Calculated properties

cubic PbF$_{2}$
functional: DFT-LDA
theoretical smallest valence-to-conduction band gap at the same k-point: 4.358 eV
experiment: band gap 5.0 eV (cubic)

MgGeN$_{2}$ in R$\bar{3}$m, #166, biaxially strained by +3% in the (0001) plane, cell otherwise fixed
functional: GGA-PBEsol
theoretical smallest valence-to-conduction band gap at the same k-point: 2.152 eV
experiment: MgGeN2 (Pna21): band gap 4.28 eV (film, optical transmittance)

CaCl2 in Fm-3m
functional: r2SCANh
theoretical smallest valence-to-conduction band gap at the same k-point: 6.160 eV
experiment: CaCl2 (Pnnm): band gap 10.5 eV (single crystal, XPS and quantum yield)

GeSi$_{3}$ in P3m1, #156, -0.8% equibiaxial strain in (0001)
functional: AM05
theoretical smallest valence-to-conduction band gap at the same k-point: 0.752 eV

calcite-type AlBO3 in R-3c
functional: r²SCAN
theoretical smallest valence-to-conduction band gap at the same k-point: 6.926 eV

KF in Fm-3m
functional: rSCAN
theoretical smallest valence-to-conduction band gap at the same k-point: 6.912 eV
experiment: band gap 10.5 eV

YAuO$_{2}$ in P6$_{3}$/mmc, #194, keeping the YAgO$_{2}$ lattice
functional: DFT-LDA
theoretical smallest valence-to-conduction band gap at the same k-point: 2.507 eV

BaSiF6 in R-3m
functional: GGA-PBEsol
theoretical smallest valence-to-conduction band gap at the same k-point: 7.640 eV

BeTe in F-43m, +2.4% biaxial strain in the (110) plane
functional: GW (G₀W₀@PBE)
theoretical smallest valence-to-conduction band gap at the same k-point: 4.293 eV
experiment: unstrained BeTe (F-43m): smallest direct gap 4.2 eV

zincblende BP
functional: GGA-PBEsol
theoretical smallest valence-to-conduction band gap at the same k-point: 3.380 eV
experiment: BP (F-43m): smallest direct gap 4.25 eV (film, photo- and electroreflectance)

B3 AlSb
functional: GGA-PBEsol
theoretical smallest valence-to-conduction band gap at the same k-point: 1.456 eV
experiment: smallest direct gap 2.39 eV (extrapolated to 0 K)

wurtzite AlN, -1% equibiaxial strain in (0001)
functional: HSE06@PBE
theoretical smallest valence-to-conduction band gap at the same k-point: 5.745 eV
experiment: unstrained AlN (2H, P63mc): band gap 6.2 eV (300 K)

rock-salt LiCl in Fm-3m
functional: GGA-PBEsol
theoretical smallest valence-to-conduction band gap at the same k-point: 6.353 eV
experiment: band gap 9.4 eV (NaCl structure)

half-Heusler ZrCoSb
functional: r²SCAN
theoretical smallest valence-to-conduction band gap at the same k-point: 1.949 eV

KZnP in P$\bar{6}$m2, #187
functional: SCAN
theoretical smallest valence-to-conduction band gap at the same k-point: 1.327 eV

Al2PAs in P-4m2, +4.5% biaxial strain in the (001) plane
functional: HSEsol
theoretical smallest valence-to-conduction band gap at the same k-point: 1.609 eV